B3NP2 (#44) by GGA-PBEsol -> formation energy -0.43 eV/atom
hafnium disulfide (#186), neutral H interstitial (H(i)), cell size N_atoms = 24 by vdW-DF2 -> computed maximum gap around the Fermi energy 0.777 eV, computed electronic gap between occupied and empty levels 0.000 eV; vs experimental value: undoped HfS2 (CdI2-type layered hexagonal, P-3m1): band gap = 2.01 eV (single crystal, 300 K, optical absorption)
In3GaSe2S2 (#156), Zn dopant on an In site (Zn(In)) (site 1 of 3), biaxial ε∥ = -3% on (0001), doping level 1/12 by PBE+D3(BJ) -> unit cell dimension a 3.768 Å, c lattice constant 16.26 Å, average of the 4 shortest interatomic distances from the doping site 2.415 Å, ΔV_atom/V_atom -2.450 %
(010) HfZrTiN3 surface (#44), 8.9-Å-thick slab by GGA-PBEsol -> E_vac − EF 2.41 eV